DFT results

According to MACE-MPA-0 (machine-learned potential), HfMoC [No. 62] has a lowest optical phonon at the zone centre (negative if imaginary) of 53.43 cm⁻¹.
At the PET-MAD-S 1.6 (machine-learned potential) level, YCdSn₂ [No. 38] shows a lowest optical phonon at the zone centre (negative if imaginary) of -25.19 cm⁻¹.
At the r²SCAN level, AlB2-type titanium diboride shows a lowest optical phonon at the zone centre (negative if imaginary) of 518.6 cm⁻¹.
At the LDA level, boron nitride (BN) [No. 187] shows a lowest optical phonon at the zone centre (negative if imaginary) of 52.63 cm⁻¹.
At the GFN1-xTB (tight binding) level, 4H-carborundum shows a lowest optical phonon at the zone centre (negative if imaginary) of 168.7 cm⁻¹.
At the SevenNet-l3i5 (machine-learned potential) level, TiSe [P63/mmc] (-2.4% biaxial strain in the (0001) plane) shows a lowest optical phonon at the zone centre (negative if imaginary) of 152.7 cm⁻¹.
According to SevenNet-0 (machine-learned potential), Ba₃HfO₅ [No. 140] has a lowest optical phonon at the zone centre (negative if imaginary) of -101.2 cm⁻¹.
At the MACE-MPA-0 (machine-learned potential) level, TiTaCu2 [Fm-3m] shows a lowest optical phonon at the zone centre (negative if imaginary) of 88.55 cm⁻¹.
According to PBE, ScInN₂ [No. 164] has a lowest optical phonon at the zone centre (negative if imaginary) of 73.21 cm⁻¹.
According to PET-MAD-S 1.6 (machine-learned potential), Hf3Si3As8 [Imm2] has a lowest optical phonon at the zone centre (negative if imaginary) of 31.02 cm⁻¹.
At the PBEsol level, RuAsN [No. 31] shows a lowest optical phonon at the zone centre (negative if imaginary) of 142.2 cm⁻¹.
At the PBEsol+D3(BJ) level, SnCdTe2 [P4/mmm] shows a lowest optical phonon at the zone centre (negative if imaginary) of 30.65 cm⁻¹.
According to SevenNet-0 (machine-learned potential), Zr₃Mo₂CrN₆ [No. 156] (remark: not the ground state) has a lowest optical phonon at the zone centre (negative if imaginary) of -95.71 cm⁻¹.
According to MACE-MPA-0 (machine-learned potential), CdGeCO [No. 156] has a lowest optical phonon at the zone centre (negative if imaginary) of 53.25 cm⁻¹.
At the SevenNet-0+D3(BJ) (machine-learned potential) level, Hf₂ZrS₆ [No. 148] shows a lowest optical phonon at the zone centre (negative if imaginary) of 62.22 cm⁻¹.
According to r²SCAN, rock-salt strontium monotelluride (+1.6% biaxial strain parallel to (001), zero out-of-plane strain) has a lowest optical phonon at the zone centre (negative if imaginary) of 104.0 cm⁻¹.
According to PBE, wurtzite magnesium telluride (under 1.5 GPa) has a lowest optical phonon at the zone centre (negative if imaginary) of 36.00 cm⁻¹ and a mean electronic relative permittivity of 5.507.
At the PBEsol level, γ-magnesium orthogermanate (+2% biaxial strain parallel to (110), zero out-of-plane strain) shows a lowest optical phonon at the zone centre (negative if imaginary) of 189.8 cm⁻¹, a mean electronic relative permittivity of 3.441 and a long-wavelength refractive index (mean over directions) of 1.855. In experiments on unstrained Mg2GeO4 (Fd-3m), the refractive index is 1.769 (powder, at 589 nm, grain immersion in white light).
According to r²SCAN, YSc₂N₃ [No. 12] (+1.5% biaxial strain parallel to (001), zero out-of-plane strain) has a lowest optical phonon at the zone centre (negative if imaginary) of 139.1 cm⁻¹.
According to PBE, GaAl₂PAs₂ [No. 156] (uniaxially strained by +1.5% along [0001]) has a lowest optical phonon at the zone centre (negative if imaginary) of 64.49 cm⁻¹.
According to PBEsol, Sr₃SeTe₂ [No. 187] has a lowest optical phonon at the zone centre (negative if imaginary) of 52.45 cm⁻¹.
According to SevenNet-0 (machine-learned potential), Fe3NiB4 [Pm] has a lowest optical phonon at the zone centre (negative if imaginary) of 136.2 cm⁻¹.
According to PET-MAD-S 1.6 (machine-learned potential), In₂PSb [No. 31] has a lowest optical phonon at the zone centre (negative if imaginary) of 42.55 cm⁻¹.
According to PBEsol, B₃PAsSb [No. 156] has a lowest optical phonon at the zone centre (negative if imaginary) of 101.4 cm⁻¹, a mean electronic relative permittivity of 10.36 and a long-wavelength refractive index (mean over directions) of 3.218.